DFT results

Within PBEsol, CoNiSi4 (space group P4/mmm) (+1% biaxial strain in the (001) plane) is found to have a strain component in the direction normal to (001) of -1.177 %. Within PET-OMat-S (machine-learned potential), Co3Cu (space group P-6m2) is found to have a GH of 76.20 GPa, a Young's modulus (Voigt–Reuss–Hill average) of 199.2 GPa, a C11 of 294.5 GPa, a C12 of 138.8 GPa, a C13 of 91.95 GPa and a C33 of 313.1 GPa. Within PBEsol, SnSiO4 (space group P2) (-1.5% uniaxial strain along [010]) is found to have an E(ε) − E(0) of 0.408 meV/atom and a uniaxial stress σ (positive in tension) of -0.469 GPa. Within r2SCAN, Ir2B3 (space group C2/m) (-1.5% uniaxial strain along [001]) is found to have a lattice parameter along the a axis of 10.47 angstrom, a b of 3.188 angstrom, a lattice constant c of 6.050 angstrom, a crystal density of 13.71 g/cm3, an average nearest-neighbor distance ⟨dNN⟩ of 2.014 angstrom and a shortest B–neighbor distance in the first coordination shell of 1.835 angstrom. ZnCl2 (space group R-3m) was studied in r2SCAN+rVV10, where its GH equals 14.22 GPa, its Young's modulus (Voigt–Reuss–Hill average) equals 36.57 GPa, its C11 equals 85.66 GPa, its C12 equals 33.36 GPa and its C13 equals 9.43 GPa. MgSb2O6 (space group P42/mnm) was studied in PBEsol, where its calculated band gap equals 1.22 eV. When it is measured, the band gap is 4.05 eV (powder, UV-vis diffuse reflectance). Within PBE, MnFe2Ni2 (space group P4/mmm) (-1.5% uniaxial strain along [001]) (remark: doubtful) is found to have a magnetization M of 1.20 Bohr magnetons per atom. PdNiAs (space group P-62m) (+2.4% uniaxial strain along [11-20]) was studied in PBE, where its lattice parameter along the a axis equals 6.239 angstrom, its lattice constant c equals 3.744 angstrom, its crystal density equals 9.328 g/cm3, its average nearest-neighbor distance ⟨dNN⟩ equals 2.446 angstrom, its shortest Pd–neighbor distance in the first coordination shell equals 2.546 angstrom and its longest Pd bond length in the first coordination shell equals 3.346 angstrom. Measurements on unstrained PdNiAs (majakite) find a density of 10.42 g/cm³ (X-ray density). GaBNAs (space group P-6m2) (on the lattice of AlBNAs) was studied in PBE+D3(BJ), where its calculated lowest direct bandgap equals 0.606 eV. Within MACE-MPA-0+D3(BJ) (machine-learned potential), Al2GeO5 (space group Pnma) is found to have a GH of 78.10 GPa, a Young's modulus (Voigt–Reuss–Hill average) of 199.4 GPa, a ν_VRH of 0.276, an aggregate compressional wave velocity VP of 8.107 km s⁻¹, an isotropic aggregate VS of 4.508 km s⁻¹ and a θD from elastic constants of 668.9 K. Within LDA, thenardite (Na2SO4) (space group Fddd) (+3% uniaxial strain along [100]) is found to have an E(ε) − E(0) of 2.375 meV/atom and a uniaxial stress σ (positive in tension) of 2.225 GPa. VSSe (space group P-6m2) (no spin) was studied in WC (remark: doubtful: it includes the strain energy of another functional's geometry), where its energy relative to the solution obtained from ferromagnetic initial spins equals 31.91 meV per V atom. HfTa3Si4 (space group Pmmm) was studied in PBEsol, where its lattice parameter along the a axis equals 3.598 angstrom, its b equals 4.652 angstrom, its lattice constant c equals 7.534 angstrom, its crystal density equals 10.98 g/cm3, its average nearest-neighbor distance ⟨dNN⟩ equals 2.596 angstrom and its shortest Hf–neighbor distance in the first coordination shell equals 2.629 angstrom. Within LDA, KCr3O8 (space group C2/m) (-2% uniaxial strain along [001]) is found to have a magnetization M of 0.25 Bohr magnetons per atom. Within GW (G₀W₀@LDA), galena (lead sulphide) (+1.5% uniaxial strain along [110]) is found to have a calculated band gap of 0.78 eV. As measured, unstrained PbS (Fm-3m) has a band gap of 0.42 eV (300 K). Within r2SCAN, anatase-type zirconium oxide (space group I4_1/amd) (-1% biaxial strain in the (001) plane) is found to have a lowest zone-center optical phonon frequency (negative if imaginary) of 125.7 1/cm, a direction-averaged optical dielectric constant of 4.116, a directionally averaged long-wavelength refractive index of 2.029 and an optical birefringence (extraordinary minus ordinary) of -0.042. In the lab, unstrained ZrO2 (phase not stated) shows an electronic permittivity of 4.8 (from refractive index squared), a refractive index of 2.2 (average index) and a size of the birefringence of 0.07. Within MACE-MPA-0 (machine-learned potential), Ge2SnSiO8 (space group P1) (-0.75% biaxial strain in the (001) plane) is found to have a V/N of 17.9 A^3/atom. Within PBE, TiTaSi4 (space group F222) is found to have an E_form of -0.52 eV atom⁻¹. Within PET-OMat-S (machine-learned potential), CoAgAl2 (space group P4/mmm) (remark: without LO-TO splitting) is found to have an ω_max(Γ) of 351 1/cm. AlB3N4 (space group Pm) (+2% uniaxial strain along [100], other dimensions held) was studied in GLLB-SC, where its reciprocal of the direction-averaged inverse hole effective mass equals 0.947 m0. Within PBEsol, Al2PSb (space group R3m) (+2% biaxial strain in the (0001) plane) is found to have an E(ε) − E(0) of 8.203 meV/atom and a half-trace of the in-plane stress tensor (compression negative) of 2.608 GPa. Cd4SbB3O10 (space group Cm) was studied in PBE, where its average electron effective mass equals 0.90 m0. Within MACE-MPA-0 (machine-learned potential), Mo2Ru5Co (space group Amm2) is found to have a lowest zone-center optical phonon frequency (negative if imaginary) of 101.0 1/cm. Within LDA, Cd2SSe (space group P3m1) (-3.6% biaxial strain in the (0001) plane, other dimensions held) is found to have a calculated lowest direct bandgap of 0.450 eV. Hf3Zr2O10 (space group R-3m) (+3% biaxial strain in the (10-10) plane) was studied in PBEsol, where its strain component in the direction normal to (10-10) equals -3.072 %. Cu2TlTe2 (space group I4/mmm) (on the lattice of Cu2TlSe2) was studied in PBEsol, where its average nearest-neighbor distance ⟨dNN⟩ equals 2.685 angstrom and its average Te-site bond length (4 nearest neighbors) equals 2.548 angstrom. LaScY2O6 (space group R3) was studied in revPBE, where its calculated lowest direct bandgap equals 4.470 eV. A freestanding sheet of palladium dibromide (on the lattice of NiBr2) was studied in r2SCAN, where its average nearest-neighbor distance ⟨dNN⟩ equals 2.626 angstrom, its distance between the outermost atomic planes equals 3.111 angstrom and its average Pd-site bond length (6 nearest neighbors) equals 2.626 angstrom. Within LDA+U, TaNbV2O10 (space group Amm2) (+3% biaxial strain in the (001) plane, other dimensions held) is found to have an average electron effective mass of 1.21 m0. Within rSCAN, Nb3MoS2Se6 (space group P3m1) (remark: doubtful: it includes the strain energy of another functional's geometry) is found to have an E_form of -0.97 eV atom⁻¹. Within r2SCAN+rVV10, B2NSb (space group P-6m2) is found to have a V/N of 15.8 A^3/atom. Within PBEsol, Ga7Te10 (space group R32) (-2.4% uniaxial strain along [1-100]) is found to have a V/N of 30.3 A^3/atom. Experimentally, unstrained Ga7Te10 (R32) has a volume of 31.10 Å³/atom (diffraction).